DFT results

compound; symmetry; system; method; remark; result; experimental value
CaTi2O4; Cmcm; Ti-site Pd (Pd(Ti)), 1 in every 12 substituted; SCAN+rVV10; -; average DOS within approximately ±0.4 eV of the Fermi level 0.367 states/eV per atom; -
Sc6SiS5; C2/m; -; r2SCAN+SOC; -; average DOS within approximately ±0.4 eV of the Fermi level 0.425 states/eV per atom; -
(100) CaAuGa surface; C2/m; 7.7 Å thin film; r2SCAN+SOC; doubtful: it includes the strain energy of another functional's geometry; surface energy 1.07 J/m²; -
Ni2AuIn4; -; (10-11) thin film, ~7 Å thick, indexed on the ordered crystal's axes, outermost In replaced by Bi; GGA-PBEsol; -; average DOS within approximately ±0.2 eV of the Fermi level 0.583 states/eV per atom; -
MgAg3Ga3; R-3; neutral Ag monovacancy (V(Ag)), supercell size: 28 atoms; r²SCAN; -; "mean outward displacement of first-shell atoms from the defect site -0.125 Å; largest host-atom relaxation distance 0.758 Å"; -
Fe2CoCuN; P4/mmm; C substituting for N, 1 in 8; GGA-PBEsol; -; "unit-cell edge length a 3.685 Å; c-axis lattice parameter 3.682 Å; average distance from the dopant site to its 6 nearest neighbors 1.847 Å; relative change in volume per atom -0.053 %"; -
WCr2; -; (001) thin film, t ≈ 13 Å, outermost Cr atoms replaced with Mo; r²SCAN; -; average DOS within approximately ±0.2 eV of the Fermi level 0.726 states/eV per atom; -
NaBa3Ta2O9; P-3m1; neutral Ba vacancy (site 2 of 2), 45-atom cell; HISS; -; average DOS within approximately ±0.4 eV of the Fermi level 0.516 states/eV per atom; -
NpCl4; I4_1/amd; -; GGA-PBEsol; -; average volume per atom 25.1 A^3/atom; volume 25.38 Å³/atom (diffraction)
ordered SrSe0.75Te0.25; I4/mmm; -; GLLB-SC; -; direction-averaged hole mass mh (harmonic mean) 0.511 mₑ; -
BaSnNb2O8; C2/m; -; GGA-PBEsol; -; elastic Debye temperature θD 290.9 K; -
TlCuHfSe3; Cmcm; neutral Hf interstitial (Hf(i)), pure-element reservoirs, 36-atom supercell; HSE06; doubtful: it includes the strain energy of another functional's geometry; energy of formation 2.06 eV; -
Ta2NbCN2; P3m1; O substituting for N (next to 6 Ta), 1 in 8; MS-PBEl; -; average DOS within approximately ±0.4 eV of the Fermi level 0.344 states/eV per atom; -
PtAg3; Pm-3m; Ag-site Sc (Sc(Ag)), 1 in every 24 substituted; HSE06; doubtful: it includes the strain energy of another functional's geometry; ΔE_sub -2.69 eV; -
(100) WMo8 surface; I4/mmm; 9.4 Å thin film; HSE06; doubtful: it includes the strain energy of another functional's geometry; surface energy 3.68 J/m²; -
Mg3Ga2GeO8; Cm; neutral Ga monovacancy (V(Ga)) (site 1 of 2), supercell size: 28 atoms; r2SCAN+D3(BJ)-ATM; -; "net spin magnetic moment per cell 3 Bohr magnetons; maximum site-projected spin moment 0.712 Bohr magnetons"; -
cubic K3Bi; -; neutral interstitial Cu atom (Cu(i)), supercell size: 32 atoms; r²SCAN; -; largest host-atom relaxation distance 0.696 Å; -
(110) Pd5Zn6 surface; C2/m; 10.5 Å thin film; GGA-PBEsol; -; surface energy 1.39 J/m²; -
CsCrSe2; R-3m; neutral Se vacancy, 52-atom cell, from the pure elements; GGA-PBEsol; -; energy of formation 2.93 eV; -
Ge3S2Se; P21/m; P substituting for S (site 1 of 2), 25% P; HSE06; -; calculated E_LUMO − E_HOMO 0.000 eV; -
Zr5Fe4Co; P4/mmm; -; GGA-PBEsol; -; enthalpy of formation -0.25 eV per atom; -
Y2ZnAl; Fm-3m; neutral Y monovacancy (V(Y)), supercell size: 32 atoms; r2SCAN+SOC; -; average DOS within approximately ±0.4 eV of the Fermi level 0.618 states/eV per atom; -
MgVO3; Cmcm; -; PBEsol+DMFT; -; "highest long-lived on-site d-electron moment in the paramagnetic (PM) phase 1.012 Bohr magnetons; maximum instantaneous local moment of a d shell 1.585 Bohr magnetons"; -
Zr2N2O; I4/mmm; neutral N monovacancy (V(N)), supercell size: 25 atoms; r²SCAN; -; "mean outward displacement of first-shell atoms from the defect site 0.075 Å; largest host-atom relaxation distance 0.077 Å"; -